DFT results

1T-tantalum(IV) selenide | r2SCAN+rVV10 | density of electronic states g(E) within roughly 0.2 eV on either side of the Fermi level 0.519 states/eV per atom | Fermi velocity averaged over the Fermi surface 5.197 10⁵ m/s
RuRh (P3m1) | PBEsol | density of electronic states g(E) within roughly 0.2 eV on either side of the Fermi level 1.063 states/eV per atom
tetragonal monostrontium ruthenate (I4/mcm, #140), under uniaxial strain of +1.5% in the [100] direction | PBEsol | density of electronic states g(E) within roughly 0.2 eV on either side of the Fermi level 0.552 states/eV per atom | electron spin polarization in an energy window around EF -20.18 % | maximum atom-resolved spin moment 0.849 μ_B | strain energy 1.496 meV per atom | axial stress under uniaxial loading (tensile positive) 2.756 GPa; vs experimental value: SrRuO3 (Pnma): ordered moment = 1.4 μB (for Ru, at a low temperature, by neutron diffraction, on a powder)
cubic VNb3C4 (Pm-3m, #221) | PBEsol | density of electronic states g(E) within roughly 0.2 eV on either side of the Fermi level 0.446 states/eV per atom | GH 222.8 GPa | Young's modulus E in the Hill approximation 541.8 GPa | C11 722.5 GPa | C12 115.6 GPa | C44 180.8 GPa
VAlS3 (R32) | LAK | density of electronic states g(E) within roughly 0.2 eV on either side of the Fermi level 0.276 states/eV per atom | electron spin polarization in an energy window around EF 100 % | maximum atom-resolved spin moment 1.884 μ_B
L12 SnPt3 (Pm-3m, #221), at p = 6 GPa | r2SCAN | density of electronic states g(E) within roughly 0.2 eV on either side of the Fermi level 0.269 states/eV per atom | Fermi velocity averaged over the Fermi surface 3.297 10⁵ m/s
trigonal Ge2SbGaTe5 (P3m1, #156), biaxial ε∥ = +1.6%, (0001) plane | rSCAN (remark: doubtful) | density of electronic states g(E) within roughly 0.2 eV on either side of the Fermi level 0.190 states/eV per atom
zirconium(IV) telluride, nanosheet | PBE | density of electronic states g(E) within roughly 0.2 eV on either side of the Fermi level 0.297 states/eV per atom | average in-plane Young's modulus of the sheet 40.75 N/m
hexagonal SnTaS2 (P6_3/mmc, #194), +2% (0001) biaxial strain, out-of-plane dimension fixed | PBEsol | density of electronic states g(E) within roughly 0.2 eV on either side of the Fermi level 0.297 states/eV per atom | strain energy 9.940 meV per atom | average in-plane normal stress (+ tensile, − compressive) 3.877 GPa
wüstite (ferrous oxide), +2.4% (111) biaxial strain, out-of-plane dimension fixed | PBEsol | density of electronic states g(E) within roughly 0.2 eV on either side of the Fermi level 0.650 states/eV per atom | Fermi velocity averaged over the Fermi surface 3.004 10⁵ m/s | electron spin polarization in an energy window around EF -99.51 % | maximum atom-resolved spin moment 3.547 μ_B | strain energy 14.57 meV per atom | average in-plane normal stress (+ tensile, − compressive) 9.587 GPa; vs experimental value: FeO (Fm-3m): ordered moment = 4.03 μB (for Fe, for the composition Fe₀.₉₉O, at 8 K, by neutron diffraction, on a powder)
trigonal platinum ditelluride (P-3m1, #164) | vdW-DF2 (remark: doubtful: it relaxed to a cell whose proportions differ from the given one's by over 8%) | density of electronic states g(E) within roughly 0.2 eV on either side of the Fermi level 0.409 states/eV per atom | Fermi velocity averaged over the Fermi surface 4.109 10⁵ m/s | GH 14.82 GPa | Young's modulus E in the Hill approximation 38.70 GPa | C11 97.72 GPa | C12 35.98 GPa
Nb3Mo3PtAl (Pmm2), -1% uniaxial strain along [100] | PBEsol | density of electronic states g(E) within roughly 0.2 eV on either side of the Fermi level 1.135 states/eV per atom | strain energy 1.993 meV per atom | axial stress under uniaxial loading (tensile positive) -3.808 GPa
Pt2Mo-type Ni2Mo, biaxial ε∥ = +2%, (001) plane | PBE | density of electronic states g(E) within roughly 0.2 eV on either side of the Fermi level 0.755 states/eV per atom | Fermi velocity averaged over the Fermi surface 3.802 10⁵ m/s | strain energy 12.53 meV per atom | average in-plane normal stress (+ tensile, − compressive) 8.307 GPa
orthorhombic NiPtV (Imm2, #44), under uniaxial strain of +1% in the [100] direction | SCAN | density of electronic states g(E) within roughly 0.2 eV on either side of the Fermi level 0.741 states/eV per atom | Fermi velocity averaged over the Fermi surface 3.684 10⁵ m/s
tetragonal RhTi2 (I4/mcm, #140) | LDA | density of electronic states g(E) within roughly 0.2 eV on either side of the Fermi level 1.635 states/eV per atom
HgTe2I (Pmma) | WC | density of electronic states g(E) within roughly 0.2 eV on either side of the Fermi level 0.455 states/eV per atom